Simulation summary

[r2SCAN] LiCa2CuSeS2 in R3m: formation energy = -1.73 eV/atom
[r2SCAN] BaZn2S3 in Pca2_1: formation energy = -1.44 eV/atom
[r2SCAN] Cu2ScAlO4 in C2/c: volume = 11.2 Å³/atom
[r2SCAN+U+rVV10] Fe3(OH)9·H2O in R3: largest atomic moment = 4.04 μB, magnetisation = 0.09 T, lead of parallel spins over the best other order = -112 meV per magnetic atom
[the RPA on the spins' coupling (on r2SCAN+U's orbitals)] Cu3Mo2O9 in P-1: lead of parallel spins by the RPA = -7 meV per magnetic atom
[r2SCAN] CrOs2Rh2 in R-3m: shear modulus = 160 GPa, Young's modulus = 402 GPa
[r2SCAN] TiTa2AgZnSn2Ge in Pm (remark: the magnetic order is undecided): magnetic moment = 0.00 μB/atom
[r2SCAN] NaLiNb2O4 in P-3m1: formation energy = -2.53 eV/atom
[PBEsol] MnNb15O11 in P4/mmm: volume = 13.2 Å³/atom
[r2SCAN] Co3Ni4Pt in Amm2: density = 11.11 g/cm³, energy above competing phases = 41 meV/atom, cohesive energy = 4.83 eV/atom, states at Fermi level = 0.89 per eV per atom
[HSE06] MnGaVO4(AsO4) in P1: Young's modulus in HSE06 = 34 GPa, shear modulus = 16 GPa, bulk modulus in HSE06 = 13 GPa, polycrystalline Poisson's ratio = 0.074
[r2SCAN+U] MgV4O5 in C2/m: magnetic moment = 0.00 μB/atom
[r2SCAN] BaMnSbSe4 in Pnnm: density = 4.56 g/cm³, energy above competing phases = 28 meV/atom, cohesive energy = 3.63 eV/atom
[r2SCAN+U] Li2FeO3 in C2/c: density = 3.92 g/cm³, energy above competing phases = 8 meV/atom
[r2SCAN+U] Nb2MoO6 in P2/c: formation energy = -2.63 eV/atom
[r2SCAN+rVV10] BaWC2 in P1: formation energy = 0.02 eV/atom
[PBEsol] LuCoC in P4_2/mmc: volume = 13.7 Å³/atom
[r2SCAN] W2NiCu in P1: volume = 13.4 Å³/atom
[r2SCAN] CrNi2Ga2 in Pm: formation energy = -0.29 eV/atom
[r2SCAN] Fe2AlB2 in I4_1/amd: bulk modulus = 233 GPa [experimental value: Fe2AlB2 (Cmmm): bulk modulus = 162.4 GPa (298 K, mechanical resonance)]
[r2SCAN+U+rVV10] Fe2O3·2H2O in C2: largest atomic moment = 3.68 μB, magnetisation = 0.00 T, lead of parallel spins over the best other order = -283 meV per magnetic atom
[r2SCAN+U] (10-11)-oriented Mn4TiTc3O12 surface in R3c: surface energy = 1.33 J/m2
[r2SCAN] Nb3Mn in Cmmm (remark: the magnetic order is undecided): magnetic moment = 0.05 μB/atom
[r2SCAN] Tb3SnB in Pm-3m: density = 7.92 g/cm³, energy above competing phases = 69 meV/atom, states at Fermi level = 0.26 per eV per atom